Calculated properties

Task: estimate the r²SCAN result for MnCoSi (space group Pnma).
Answer: magnetic moment per atom 1.3 Bohr magnetons per atom

Q: What does PBE give for FeSi (space group P63/mmc) (started as wurtzite)?
A: The volume is 16 Å3/atom.

Task: estimate the PBE+D3(BJ) result for HfSnSSe3 (space group P3m1) (+1% biaxial strain in the (0001) plane).
Answer: harmonic average of the effective mass of holes over crystal directions 0.478 m0, ΔE vs. the undeformed cell 2.032 meV/atom and avg. in-plane stress (+ = tension) 1.353 GPa

As measured, Ba4Sb2O (I4/mmm) has a volume of 33.55 Å³/atom (diffraction).
Q: What does PBEsol give for anti-Ruddlesden-Popper Ba4Sb2O?
A: The volume is 35 Å3/atom.

Task: estimate the GFN1-xTB (tight binding) result for WMo2ReS8 (space group P-6m2) (+1% uniaxial strain along [11-20]).
Answer: volume 18 Å3/atom

Q: What does PBE give for Pd2AgCu (space group Fm-3m)?
A: The lowest zone-centre optic mode frequency (negative when imaginary) is 133.4 cm⁻¹.

Task: estimate the PBE result for Sc2InBN4 (space group P2/m).
Answer: ρ 4.244 g/cm^3, mean NN distance 1.765 Å, unit-cell edge length a 5.484 Å, b-axis length 3.400 Å, unit-cell edge length c 5.760 Å and angle between the a and c axes of the conventional cell 98.34 °

Measurements on LiH2N (I-4) find a volume of 8.15 Å³/atom (diffraction).
Task: estimate the PBEsol result for alpha-LiH2N (space group I-4).
Answer: volume 8 Å3/atom

Task: estimate the PBEsol result for TaSiCSn (space group Pmm2) (-1.6% biaxial strain in the (001) plane).
Answer: distance from Sn to its farthest first-shell neighbor 2.160 Å and strain perpendicular to the (001) plane 0.808 %

Q: What does LDA give for AlB2N3 (space group P63mc) (+1% biaxial strain in the (0001) plane, other dimensions held)?
A: The mean NN distance is 1.593 Å, the distance from boron to the closest atom in its first coordination shell is 1.513 Å and the distance from B to its farthest first-shell neighbor is 1.676 Å.

Q: What does PBEsol give for NiAs-type PtBi (space group P63/mmc)?
A: The density of electronic states g(E) within roughly 0.2 eV on either side of the Fermi level is 0.459 states/eV per atom and the mean Fermi speed is 9.244 10⁵ m/s.

Q: What does r2SCAN+D3(BJ) give for La2GeCl2 (space group R-3m)?
A: The K_0 is 27 GPa.

Task: estimate the PBEsol result for Pb2SnTiO6 (space group Fm-3m).
Answer: CBM effective mass 0.28 m0

Q: What does rev-vdW-DF2 give for CrTaS4 (space group P-6m2) (at 2 GPa)?
A: The volume is 17 Å3/atom.

Q: What does r²SCAN give for La2MnAlO6 (space group P4/mmm)?
A: The largest local magnetic moment (spin contribution) is 3.295 μB.

Q: What does PET-OMat-S+D3(BJ) (machine-learned potential) give for ZrSiTe (space group P4/nmm) (+1% biaxial strain in the (100) plane, other dimensions held) (remark: without LO-TO splitting)?
A: The top zone-centre optical mode is 338 cm⁻¹.

Q: What does WC give for Al2PAs (space group R3m)?
A: The volume is 22 Å3/atom.

Task: estimate the PBE+U result for Ni2Te2O9 (space group Fdd2).
Answer: volume 13 Å3/atom

Q: What does MACE-MPA-0 (machine-learned potential) give for ScInO3 (space group R3c) (+1% biaxial strain in the (10-10) plane)?
A: The lowest zone-centre optic mode frequency (negative when imaginary) is 131.3 cm⁻¹.

Q: What does r²SCAN give for Ag2F3 (space group R-3c)?
A: The volume is 15 Å3/atom.

Task: estimate the TPSS result for InPS4 (space group I-4).
Answer: CBM effective mass 0.44 m0

Task: estimate the PBE result for Ag2Cu3AuSn2 (space group Pm) (+1% biaxial strain in the (001) plane).
Answer: density of electronic states g(E) within roughly 0.2 eV on either side of the Fermi level 0.292 states/eV per atom, ΔE vs. the undeformed cell 1.596 meV/atom and avg. in-plane stress (+ = tension) 1.406 GPa

Task: estimate the PET-MAD-S 1.6 (machine-learned potential) result for Cd3ZnSe4 (space group Cm).
Answer: E_form -0.8 eV per atom

Task: estimate the HSE06@PBE result for H4MgZnO4 (space group C2/m).
Answer: computed direct gap E_g,dir 5.406 eV